optB88-vdW predicts that BaCu2O2 [I41/amd, No. 141] ([001] axis strained by +3%, remaining dimensions unchanged) has an energy relative to the unstrained cell of 7.183 meV/atom and a uniaxial stress, positive in tension of 4.318 GPa. As measured, Cu2CdSnSe4 (I-42m) has a volume of 24.26 Å³/atom (diffraction). DFT (PBEsol) gives Cu2CdSnSe4 (copper cadmium tin selenide) [Ama2, No. 40] a volume of 24 Å³ per atom. DFT (PBEsol) gives NbMnRuGa [F-43m] (-1.5% biaxial strain in the (001) plane) a density of states within about 0.2 eV of the Fermi level of 0.857 states/eV per atom, a mean Fermi velocity of 2.154 10⁵ m/s, a spin polarisation near the Fermi level of -81.05 %, a largest spin moment on one atom of 0.918 μB, a magnetocrystalline anisotropy (positive for an easy axis) of 0.000 meV/atom and a magnetocrystalline anisotropy per volume (positive for an easy axis) of 0.002 MJ/m³. DFT (r2SCAN) predicts that CdZn3SSe3 [Cm] has a hole mass (harmonic mean over directions) of 0.324 m_e. hybrid DFT (HSE06) predicts that NiMoF6 [R-3] (+1.2% uniaxial strain along [0001]) has a mean transverse strain of -0.562 %. PET-OMat-S (machine-learned potential) predicts that CoFeMn [Pnma, No. 62] has a bulk modulus of 130 GPa. OFR2 gives PtSn4-type IrSn4 (uniaxial strain ε = -2% along [001]) (remark: doubtful) a density of states within about 0.2 eV of the Fermi level of 0.380 states/eV per atom. AM05 gives Co3Ni [R-3m, No. 166] ((0001) in-plane biaxial strain of -3%) a volume of 10 Å³ per atom. RPA@r2SCAN gives CuGaNiTi [F-43m, No. 216] a formation energy of -0.4 eV per atom. r2SCAN-L predicts that Co5Si3U [P4/mmm, No. 123] ((001) in-plane biaxial strain of +2.25%) has a net magnetic moment of 0.8 μB per atom. BEEF-vdW predicts that M'-lutetium orthotantalate [P2/c, No. 13] ((100) in-plane biaxial strain of +1%) has a computed smallest direct gap of 4.503 eV. As measured, unstrained SiO2 (P42/mnm) has an optical gap of 8.75 eV (single crystal, 290 K, optical absorption threshold). optB88-vdW gives beta-quartz silicon(IV) oxide (uniaxial strain ε = -1.6% along [0001]) a computed smallest direct gap of 6.512 eV.